First-principles data

Formula & Symmetry & System & lab value & Functional & Result \\
\hline
Ni$_2$PBr & P$\bar{6}$m2 & - & - & DFT (PBE) & heat of formation -0.2 eV/atom \\
BiSbSe$_3$ & - & ultrathin sheet & - & DFT (LDA) & calculated bandgap energy 0.5 eV \\
Nb$_2$O$_5$ & P2/m & -1% axial strain in the [010] direction & Nb2O5 (P2/m): a = 21.08, b = 3.83, c = 19.33 Å (298 K, powder X-ray diffraction, on the paper's own axes); unstrained Nb2O5 (H-Nb2O5, P2/m): density = 4.55 g/cm³ & DFT (r2SCAN) & lattice parameter along the a axis 3.848 angstrom; b 3.814 angstrom; lattice constant c 6.747 angstrom; calculated density 4.595 g/cm^3; average nearest-neighbor distance 1.911 angstrom; shortest O nearest-neighbour distance 1.901 angstrom \\
Ni2PdIn3 & Cmmm & at 6 GPa & - & DFT (PBEsol) & mean atomic volume 17 Å^3/atom \\